Simulation summary

Crystal & Space group & System & Theory & Remark & Result & observed \\
\hline
CaFeO2Br & P4mm & - & r2SCAN+rVV10 & - & density ρ 4.06 g/cm3; signed distance to the hull of all other phases (positive above) 103 meV/atom; atomisation energy per atom 5.00 eV atom⁻¹ & - \\
GaFeCoO$_4$ & Imma & - & r2SCAN+U & - & cell volume per atom 10 Å³ per atom & - \\
BaSr3SbI5 & P2/m & - & HSE06 & - & calculated E$_{gap}$ 1.8 eV & - \\
Rb2AgRhF6 & Fm-3m & - & r²SCAN & - & formation energy per atom -2.3 eV atom⁻¹ & - \\
Tl$_3$SbTeSe$_2$ & P3$_1$ & - & r2SCAN+rVV10 & - & formation energy per atom -0.3 eV atom⁻¹ & - \\
Lu2WO6 & P2/c & - & HSE06 & - & magnetic moment 0.0 μB/atom & - \\
CrMn$_4$S$_5$ & Cmc2$_1$ & - & r2SCAN+rVV10 & - & maximum magnetic moment on an individual atom 4.11 Bohr magnetons; μ_0M_s 0.00 T; energy change from FM to the most stable non-FM ordering -158 meV per magnetic atom & - \\
SrGeTeO6 & P312 & - & r2SCAN+rVV10 & - & K$_0$ 116 GPa & - \\
VLiO$_3$ & Pnma & - & r2SCAN+rVV10 & - & magnetic moment 0.0 μB/atom & - \\
Li3Al3Sb2As2 & F-43m & - & HSE06 & - & calculated smallest direct band-gap energy E$_g$,dir 0.59 eV & - \\
ilmenite-type AgSbO$_3$ & - & - & a fit to the RPA's screening (on r2SCAN's bands) & - & reciprocal screening length 1.41 Å⁻¹ & - \\
Ti5Be2B4 & Immm & - & r²SCAN & - & K$_0$ 171 GPa & - \\
GdW$_2$O$_8$H & Pc & - & r2SCAN+U & the magnetic order is undecided & maximum magnetic moment on an individual atom 6.86 Bohr magnetons; μ_0M_s 0.53 T; energy change from FM to the most stable non-FM ordering 0.0 meV per magnetic atom & - \\
VCoI$_5$ & P-1 & - & r2SCAN+U+rVV10 & - & density ρ 5.27 g/cm3; signed distance to the hull of all other phases (positive above) 12 meV/atom & - \\
Y2Pt3Si & Cmce & - & r²SCAN & - & cell volume per atom 19 Å³ per atom & - \\
ZrTaN3 & Pnma & - & HSE06 & - & calculated smallest direct band-gap energy E$_g$,dir 2.08 eV & - \\
Ba2LaSbO6 & R-3 & - & HSE06 & - & calculated smallest direct band-gap energy E$_g$,dir 5.90 eV & - \\
CsCr5Te2S6 & C2/m & - & PBE & - & density ρ 4.72 g/cm3; signed distance to the hull of all other phases (positive above) 4 meV/atom; atomisation energy per atom 3.88 eV atom⁻¹ & - \\
FeCoO$_2$ & P2$_1$/m & - & r²SCAN & - & density ρ 6.50 g/cm3; signed distance to the hull of all other phases (positive above) 180 meV/atom; atomisation energy per atom 4.94 eV atom⁻¹ & - \\
BeCo$_3$ScB & P6/mmm & - & PBE & - & density ρ 6.14 g/cm3; signed distance to the hull of all other phases (positive above) 16 meV/atom; atomisation energy per atom 5.29 eV atom⁻¹; DOS at E$_F$ 0.84 per eV per atom & - \\
InAuSe$_2$ & Ibam & - & r2SCAN+rVV10 & - & density ρ 7.38 g/cm3; signed distance to the hull of all other phases (positive above) 5 meV/atom; atomisation energy per atom 3.40 eV atom⁻¹ & - \\
Mn$_2$NiO$_4$ & Imma & - & r2SCAN+U & - & maximum magnetic moment on an individual atom 3.90 Bohr magnetons; μ_0M_s 0.94 T; energy change from FM to the most stable non-FM ordering -51 meV per magnetic atom & Mn2NiO4 (Fd-3m): saturation moment per atom 0.0943 μB (cation distribution parameter y = 0.80) \\
Na2BaTiSe4 & Fddd & no spin & PBE & - & formation energy per atom -1.4 eV atom⁻¹ & - \\
LuKO$_2$ & R-3m & - & HSE06 & - & formation energy per atom -2.8 eV atom⁻¹ & - \\
PdBa$_2$TeO$_6$ & Fm-3m & - & HSE06 & - & calculated smallest direct band-gap energy E$_g$,dir 1.81 eV & - \\
RhRb$_2$O$_2$ & C2/m & - & r²SCAN & - & cell volume per atom 22 Å³ per atom & - \\
HgTe & Pm-3n & - & r²SCAN & - & cell volume per atom 44 Å³ per atom & HgTe (F-43m): volume 33.70 Å³/atom (diffraction) \\
SbTeI & C2/m & - & HSE06 & - & calculated smallest direct band-gap energy E$_g$,dir 1.64 eV & - \\
Hf$_4$H$_7$ & P-43m & - & r²SCAN & - & cell volume per atom 9 Å³ per atom & - \\
FeMnOF$_3$ & P-42$_1$m & - & r2SCAN+U & - & maximum magnetic moment on an individual atom 4.23 Bohr magnetons; μ_0M_s 0.00 T; energy change from FM to the most stable non-FM ordering -119.1 meV per magnetic atom & - \\
LaCoO3 & R-3c & - & PBE & - & magnetic moment 0.0 μB/atom & LaCoO3 (phase not stated): saturation moment per atom 0.12 μB (10 K, tensile-strained epitaxial film on LSAT(110), magnetization curve) \\
tetragonal Cd2CeF8 & I-42m, #121 & - & r²SCAN & - & formation energy per atom -3.2 eV atom⁻¹ & - \\